compound & symmetry & system & functional & remark & result & experimental value \\
\hline
Co3Ag3Sn2 & R3m & no spin & WC & doubtful: it includes the strain energy of another functional's geometry & energy relative to the ferromagnetically initialized state 121.0 meV per Co atom & - \\
monoclinic AgGaSeTe & Cm, monoclinic & - & r2SCAN meta-GGA & - & volume 23 Å³ per atom & - \\
Mn3GaN & Pm-3m & no spin & GGA-PBEsol & - & DOS near EF (about ±0.4 eV) 1.424 states/eV per atom & - \\
tetragonal Cs3CuF5 & P4/mbm, tetragonal & - & GGA-PBE & - & maximum atom-resolved spin moment 0.665 μB & - \\
hexagonal AgHgN & P-6m2, hexagonal & - & SevenNet-l3i5 (machine-learned potential) & - & volume 20 Å³ per atom & - \\
orthorhombic CoPtB2 & Amm2, orthorhombic & - & GGA-PBE & - & formation enthalpy -0.1 eV atom⁻¹ & - \\
B2 RuAl & Pm-3m & +1.2% uniaxial strain along [110] & GGA-PBEsol & - & wavenumber of the lowest-lying optical phonon at the Brillouin zone centre (negative if imaginary) 309.6 cm-1 & - \\
TiGePTe2 & - & nanosheet, -1% equibiaxial in-plane strain & GGA-PBEsol & - & wavenumber of the lowest-lying optical phonon at the Brillouin zone centre (negative if imaginary) 53.23 cm-1 & - \\
monoclinic Co3NiGe2 & Pm, monoclinic & shear strain of +4.5% between the [100] and [010] directions & GGA-PBEsol & - & DOS near EF (about ±0.4 eV) 0.949 states/eV per atom; spin polarization near EF -23.95 %; maximum atom-resolved spin moment 0.644 μB; strain energy per atom 6.188 meV/atom; shearing stress 3.850 GPa & - \\
orthorhombic Ba3ZrTi2O9 & Pmm2, orthorhombic & shear strain of +3.38% between the [100] and [010] directions & GGA-PBE & - & calculated minimum vertical band gap 2.467 eV & - \\
ScB2AlN4 & P-42m & - & GGA-PBEsol & - & volume 9 Å³ per atom & - \\
monoclinic ordered ZnIn0.5Al1.5O4 & Cm, monoclinic & - & SevenNet-0 (machine-learned potential) & - & formation enthalpy -2.3 eV atom⁻¹ & - \\
monoclinic ordered Zr0.5Ti0.5H2 & C2/m, monoclinic & ε_biax = -3% in the (001) plane, all other strains zero & GGA-PBE & - & calculated band gap 0.0 eV & - \\
orthorhombic NbRu2IrO8 & Cmm2, orthorhombic & - & r2SCAN+rVV10 & - & DOS near EF (about ±0.4 eV) 0.453 states/eV per atom & - \\
19H-SiC & - & biaxially strained by +2.4% in the (0001) plane & GFN1-xTB (tight binding) & - & directionally averaged hole effective mass (harmonic mean) 0.775 mₑ & unstrained SiC (α, P63mc): hole mass 1 m_e (weighted average) \\
tetragonal ordered Ba0.5Sr0.5HfO3 & P4/mmm, tetragonal & uniaxial [001] strain of -1% & GGA-PBEsol & - & strain energy per atom 1.573 meV/atom; uniaxial tensile stress (negative in compression) -3.427 GPa & - \\
monoclinic ordered Hf0.5Zr0.5Si & P2_1/m, monoclinic & - & CHGNet 0.3.0 (machine-learned potential) & - & volume 17 Å³ per atom & - \\
WMoSe4 & - & sheet & RPBE & - & conduction band minimum below the vacuum level 3.5 eV & - \\
MgSiN2 & P3m1 & on the lattice of MgGeN2 & r2SCAN meta-GGA & without LO-TO splitting & ω_max(Γ) 997 cm-1 & unstrained MgSiN2 (wurtzite-derived orthorhombic, Pna21): highest zone-centre phonon 1026 cm⁻¹ (powder, Raman) \\
cubic BiSb & F-43m, cubic & - & GGA-PBEsol & - & DOS near EF (about ±0.2 eV) 0.500 states/eV per atom; avg. Fermi velocity vF 5.263 10⁵ m/s & - \\
hexagonal Ti4CdAlC2 & P-6m2, hexagonal & biaxially strained by -1.6% in the (10-10) plane & AM05 & - & DOS near EF (about ±0.2 eV) 0.512 states/eV per atom & - \\
monoclinic ordered YSc0.75In0.25N2 & P2/m, monoclinic & - & GGA-PBEsol & - & directionally averaged hole effective mass (harmonic mean) 0.425 mₑ & - \\
trigonal ordered In0.5Ga0.5N & P3m1, trigonal & biaxially strained by +2% in the (0001) plane & GGA-PBE & - & volume 14 Å³ per atom & - \\
tetragonal La2MnAlO6 & P4/mmm, tetragonal & at 12 GPa & GGA-PBE & - & lattice parameter a 3.791 angstrom; lattice parameter c 7.527 angstrom; density 6.995 g cm⁻³; ⟨dNN⟩ 2.034 angstrom; shortest Al nearest-neighbour distance 1.842 angstrom; largest Al–ligand distance in the first coordination shell 1.896 angstrom & - \\
HfSnS4 & - & sheet & AM05 & - & conduction band minimum below the vacuum level 6.2 eV & - \\
Cd3SSeTe & Cc & - & GGA-PBEsol & - & formation enthalpy -0.5 eV atom⁻¹ & - \\
rock-salt PbSe & - & biaxially strained by -0.8% in the (001) plane & r2SCAN meta-GGA & - & electron effective mass m* 0.15 mₑ & unstrained PbSe (Fm-3m): electron mass 0.3 m_e (average weighted mass) \\
Mo & Fm-3m & - & TPSS & - & volume 16 Å³ per atom & Mo (Im-3m): volume 15.58 Å³/atom (diffraction) \\
trigonal Pt3Se4Te2 & P-3m1, trigonal & biaxially strained by -0.75% in the (0001) plane & PBE+D3(BJ) & - & lattice parameter a 3.846 angstrom; lattice parameter c 14.84 angstrom; density 10.10 g cm⁻³; ⟨dNN⟩ 2.575 angstrom; shortest Pt nearest-neighbour distance 2.543 angstrom; largest Pt–ligand distance in the first coordination shell 2.633 angstrom & - \\
rhombohedral ordered AlP0.5As0.5 & R3m, rhombohedral & uniaxial strain ∥ [0001]: +3%, transverse dimensions constant & GGA-PBEsol & - & strain energy per atom 8.888 meV/atom; uniaxial tensile stress (negative in compression) 4.377 GPa & - \\
tetragonal ordered AgAl0.5In0.5Te2 & I-4, tetragonal & biaxially strained by +1.6% in the (001) plane & PET-MAD-S 1.6 (machine-learned potential) & - & volume 33 Å³ per atom & - \\
B1 NaI & - & - & r2SCAN meta-GGA & - & directionally averaged hole effective mass (harmonic mean) 0.817 mₑ; melting temperature 825.9 K & melting point 933 K (evaluated literature value) \\